GGA-PBE gives HfZrO4 (C2/m) a calculated density of 6.391 g/cm3, an average nearest-neighbor distance ⟨dNN⟩ of 2.077 angstrom, a length of lattice vector a of 11.44 angstrom, a cell length b of 4.025 angstrom, a lattice parameter c of 8.050 angstrom and a conventional unit cell angle β of 110.6 deg. r²SCAN gives Ca4 Nb2 O9 (P-3m1, #164) a calculated density of 3.844 g/cm3, an average nearest-neighbor distance ⟨dNN⟩ of 2.078 angstrom, a length of lattice vector a of 5.660 angstrom, a lattice parameter c of 7.633 angstrom and an average distance from the Ca site to its first coordination shell of 2.668 angstrom. GGA-PBEsol predicts that As1 Ga3 P1 Sb1 (P3m1, #156) has a calculated density of 5.105 g/cm3, an average nearest-neighbor distance ⟨dNN⟩ of 2.438 angstrom, a length of lattice vector a of 4.058 angstrom, a lattice parameter c of 9.964 angstrom and an average distance from the Ga site to its 4 nearest neighbors of 2.490 angstrom. r²SCAN predicts that Cl1 In1 (Pm-3m, #221) has a calculated density of 4.522 g/cm3, an average nearest-neighbor distance ⟨dNN⟩ of 3.297 angstrom, a length of lattice vector a of 3.807 angstrom and an average distance from the In site to its 8 nearest neighbors of 3.297 angstrom. When Cl1 In1 (phase not stated) is measured, the density is 4.19 g/cm³ (cubic). PBE+D3(BJ) gives F1 H3 Hg1 Zn1 (Amm2, #38) a calculated density of 6.432 g/cm3, an average nearest-neighbor distance ⟨dNN⟩ of 1.706 angstrom, a length of lattice vector a of 3.403 angstrom, a cell length b of 6.285 angstrom, a lattice parameter c of 6.952 angstrom and an average distance from the Zn site to its 6 nearest neighbors of 2.070 angstrom. GGA-PBE gives MnPd (R-3m) (remark: not the ground state) a calculated density of 8.805 g/cm3, an average nearest-neighbor distance ⟨dNN⟩ of 2.699 angstrom, a length of lattice vector a of 2.872 angstrom, a lattice parameter c of 12.78 angstrom and an average distance from the Mn site to its 12 nearest neighbors of 2.786 angstrom. GGA-PBEsol gives Ge1 N4 Si2 Sn1 (I-4, #82) a calculated density of 5.023 g/cm3, an average nearest-neighbor distance ⟨dNN⟩ of 1.925 angstrom, a length of lattice vector a of 5.173 angstrom, a lattice parameter c of 7.498 angstrom and an average distance from the Sn site to its 4 nearest neighbors of 2.500 angstrom. GGA-PBEsol gives K2 Nb1 O6 Ta1 (R3m, #160) a calculated density of 5.841 g/cm3, an average nearest-neighbor distance ⟨dNN⟩ of 2.108 angstrom, a length of lattice vector a of 5.646 angstrom, a lattice parameter c of 13.84 angstrom and an average distance from the K site to its 6 nearest neighbors of 2.801 angstrom. GGA-PBEsol predicts that N2 Si1 Zn1 (R3m, #160) has a calculated density of 4.821 g/cm3, an average nearest-neighbor distance ⟨dNN⟩ of 1.779 angstrom, a length of lattice vector a of 3.058 angstrom, a lattice parameter c of 15.49 angstrom and an average distance from the Si site to its 4 nearest neighbors of 1.821 angstrom. rev-vdW-DF2 predicts that B1 In1 N2 (Cmm2, #35) has a calculated density of 4.524 g/cm3, an average nearest-neighbor distance ⟨dNN⟩ of 1.599 angstrom, a length of lattice vector a of 2.883 angstrom, a cell length b of 7.104 angstrom, a lattice parameter c of 5.507 angstrom and an average distance from the In site to its 3 nearest neighbors of 2.019 angstrom. PBE+D3(BJ) predicts that tetragonal BiOI (P4/nmm) has a calculated density of 8.006 g/cm3, an average nearest-neighbor distance ⟨dNN⟩ of 2.692 angstrom, a length of lattice vector a of 4.002 angstrom, a lattice parameter c of 9.116 angstrom and an average distance from the I site to its 18 nearest neighbors of 3.872 angstrom. When it is measured, the density is 7.922 g/cm³ (tetragonal, 298 K) and a = 3.994, c = 9.155 Å (295 K, diffraction). GGA-PBEsol predicts that Ni6 Pt1 Ru1 Si8 (Pm, #6) has a calculated density of 7.273 g/cm3, an average nearest-neighbor distance ⟨dNN⟩ of 2.294 angstrom, a length of lattice vector a of 5.316 angstrom, a cell length b of 3.223 angstrom, a lattice parameter c of 11.63 angstrom and a conventional unit cell angle β of 90.10 deg. GGA-PBEsol predicts that O4 Pb1 Si1 (I-4, #82) has a calculated density of 4.574 g/cm3, an average nearest-neighbor distance ⟨dNN⟩ of 1.710 angstrom, a length of lattice vector a of 5.362 angstrom, a lattice parameter c of 7.559 angstrom and an average distance from the Pb site to its 4 nearest neighbors of 2.061 angstrom. GGA-PBEsol gives Ge3 Ni2 Pd4 (Amm2, #38) a calculated density of 10.18 g/cm3, an average nearest-neighbor distance ⟨dNN⟩ of 2.466 angstrom, a length of lattice vector a of 3.083 angstrom, a lattice parameter c of 6.783 angstrom and an average distance from the Pd site to its first coordination shell of 2.661 angstrom. GGA-PBEsol gives Al1 Ga1 P2 (Pmc21, #26) a calculated density of 3.245 g/cm3, an average nearest-neighbor distance ⟨dNN⟩ of 2.357 angstrom, a length of lattice vector a of 3.849 angstrom, a cell length b of 6.660 angstrom, a lattice parameter c of 6.332 angstrom and an average distance from the P site to its 4 nearest neighbors of 2.362 angstrom. GGA-PBEsol gives Bi1 O3 V1 (R3m, #160) a calculated density of 8.353 g/cm3, an average nearest-neighbor distance ⟨dNN⟩ of 1.999 angstrom, a length of lattice vector a of 5.550 angstrom, a lattice parameter c of 6.885 angstrom and an average distance from the V site to its 6 nearest neighbors of 1.980 angstrom. GGA-PBEsol predicts that Cu1 La1 Pb1 (P63/mmc, #194) has a calculated density of 9.142 g/cm3, an average nearest-neighbor distance ⟨dNN⟩ of 2.894 angstrom, a length of lattice vector a of 4.624 angstrom, a lattice parameter c of 8.035 angstrom and an average distance from the Pb site to its 3 nearest neighbors of 2.670 angstrom. GGA-PBEsol predicts that TiW2CN2 (Amm2) has a calculated density of 12.58 g/cm3, an average nearest-neighbor distance ⟨dNN⟩ of 2.151 angstrom, a length of lattice vector a of 2.802 angstrom, a cell length b of 2.884 angstrom, a lattice parameter c of 14.89 angstrom and an average distance from the Ti site to its 6 nearest neighbors of 2.187 angstrom. GGA-PBE predicts that Ag1 Cr1 Se2 (R3m, #160) has a calculated density of 6.151 g/cm3, an average nearest-neighbor distance ⟨dNN⟩ of 2.548 angstrom, a length of lattice vector a of 3.755 angstrom, a lattice parameter c of 21.07 angstrom and an average distance from the Se site to its first coordination shell of 2.628 angstrom. In the lab, it shows a = 3.682, c = 21.233 Å (hexagonal delafossite-type, polar R3m, 300 K, hexagonal setting, powder X-ray diffraction). GGA-PBE gives beta-brass (ZnCu) a calculated density of 8.201 g/cm3, an average nearest-neighbor distance ⟨dNN⟩ of 2.569 angstrom, a length of lattice vector a of 2.967 angstrom and an average distance from the Zn site to its 8 nearest neighbors of 2.569 angstrom. Experiment gives ZnCu (Pm-3m) a density of 8.32 g/cm³ (zhanghengite, calculated from X-ray cell) and a = 2.94 Å (β-brass, CsCl type, 298 K). GGA-PBE gives Cu (Fm-3m, #225) a calculated density of 8.860 g/cm3, an average nearest-neighbor distance ⟨dNN⟩ of 2.563 angstrom, a length of lattice vector a of 3.625 angstrom and an average distance from the Cu site to its 12 nearest neighbors of 2.563 angstrom. In experiments on it, the density is 8.933 g/cm³ (fcc, 293 K, X-ray) and a = 3.615 Å (fcc, precise measurement). GGA-PBEsol predicts that Sc2GaN3 (P-6m2) has a calculated density of 4.484 g/cm3, an average nearest-neighbor distance ⟨dNN⟩ of 2.079 angstrom, a length of lattice vector a of 3.600 angstrom, a lattice parameter c of 13.31 angstrom and an average distance from the Sc site to its 4 nearest neighbors of 2.109 angstrom. LDA predicts that SiGe (P63/mmc) (at 4 GPa) has a calculated density of 5.059 g/cm3, an average nearest-neighbor distance ⟨dNN⟩ of 2.548 angstrom and a shortest Si–X distance (X any atom) of 2.548 angstrom. GGA-PBE gives hawleyite (CdS) a calculated density of 4.597 g/cm3, an average nearest-neighbor distance ⟨dNN⟩ of 2.569 angstrom, a length of lattice vector a of 5.932 angstrom and a shortest Cd–X distance (X any atom) of 2.569 angstrom. When it is measured, the density is 4.83 g/cm³ (cubic, 298 K) and a = 5.839 Å (cubic).